tetragonal Hf2SiGeO8 (I-4m2) / HSE06 / theoretical band gap: 6.88 eV
tetragonal CoAuSn4 (P4/mmm) / MACE-MPA-0 (machine-learned potential) / volume: 23.0 Å³ per atom
MnFeB2 (Amm2), +1.5% biaxial strain in the (001) plane / PBEsol / net magnetic moment: 0.76 μB per atom [expt.: unstrained MnFeB2 (alloy, Pnma): saturation moment per atom 0.6816 μB (magnetometry)]
Ru3Si (P4/mmm) / PBEsol / volume: 12.9 Å³ per atom
orthorhombic Rb2Cu2TeSe (Amm2) / r²SCAN+D3(BJ) (remark: without LO-TO splitting) / highest zone-center phonon frequency: 320 cm⁻¹
trigonal GaSnSe3 (P-31m), ε_biax = +1.5% in the (0001) plane, all other strains zero / PBEsol+D3 / density of states within about 0.2 eV of the Fermi level: 0.114 states/eV per atom
Ga2AlSb3 (Pmm2) / HSE06 / theoretical smallest direct gap: 1.102 eV
trigonal Li2BaO2 (P-3m1) / r2SCAN / formation energy: -2.22 eV per atom
tetragonal CaSO4 (I4_1/amd) / r2SCAN / volume: 12.4 Å³ per atom [expt.: CaSO4 (Cmcm): volume 12.73 Å³/atom (diffraction)]
Sr2Rh2GeSi (P4mm) / PET-OMat-S (machine-learned potential) / shear modulus (Hill average): 37.12 GPa / Young's modulus (Hill average): 90.60 GPa / elastic constant C11: 120.1 GPa / elastic constant C12: 37.09 GPa / elastic constant C13: 31.93 GPa / elastic constant C33: 65.96 GPa
tetragonal NiCu4 (I4/m), -1.2% isotropic strain within the (001) plane / r2SCAN / density of states within about 0.2 eV of the Fermi level: 0.405 states/eV per atom / energy relative to the unstrained cell: 1.596 meV/atom / mean in-plane stress, positive in tension: -2.075 GPa
monoclinic PbCdSn2Se4 (C2/m), +3% isotropic strain within the (010) plane / r²SCAN+rVV10 / energy relative to the unstrained cell: 12.50 meV/atom / mean in-plane stress, positive in tension: 2.374 GPa